DFT results

compound, space group, case, functional, result, lab value
VNb4, R-3m, on the lattice of VMo4, DFT-r2SCAN, "electronic density of states near the Fermi level (within about 0.2 eV) 1.369 states/eV per atom; ħω_p (directional average) 7.938 eV; intraband plasma frequency ωp (E ∥ ab) 7.822 eV; Drude plasma frequency for light polarized along c 8.164 eV; product of resistivity and electron mean free path, averaged over directions 4.472 10⁻¹⁶ Ω m²; in-plane ρ0 × λ (⊥ c) 4.555 10⁻¹⁶ Ω m²", -
HfNi2B2, I4/mmm, -, HSE12+SOC, electronic density of states near the Fermi level (within about 0.2 eV) 0.307 states/eV per atom, -
In2PtAg, P4/mmm, -, HISS, electronic density of states near the Fermi level (within about 0.2 eV) 0.226 states/eV per atom, -
V2CuS4, Imm2, -, WC, electronic density of states near the Fermi level (within about 0.2 eV) 0.684 states/eV per atom, -
Co4N, Pm-3m, +2% uniaxial strain along [111], WC, electronic density of states near the Fermi level (within about 0.2 eV) 1.354 states/eV per atom; spin polarisation of the electronic states near the Fermi level -79.58 %; largest on-site spin moment 1.914 μB, "Co4N (Pm-3m): ordered moment = 1.75 μB (film, for Co, 17 K, polarised neutron reflectivity at 0.5 T)"
Y2ZrP3, I4/mmm, -, DFT-r2SCAN, electronic density of states near the Fermi level (within about 0.2 eV) 0.252 states/eV per atom; GH 73.30 GPa; isotropic Young's modulus in the Voigt–Reuss–Hill (VRH) scheme 178.4 GPa; C11 195.9 GPa; C12 85.77 GPa; C13 32.33 GPa, -
VRu2Hg, Fm-3m, at 10 GPa, DFT (LDA), electronic density of states near the Fermi level (within about 0.2 eV) 1.051 states/eV per atom; average Fermi velocity 2.749 10⁵ m/s, -
Mg5Y, Cmmm, +2.4% shear strain between [001] and [100], MS-PBEl, electronic density of states near the Fermi level (within about 0.2 eV) 0.565 states/eV per atom; strain-induced change in total energy 1.360 meV atom⁻¹; shear component of the stress tensor 0.745 GPa, -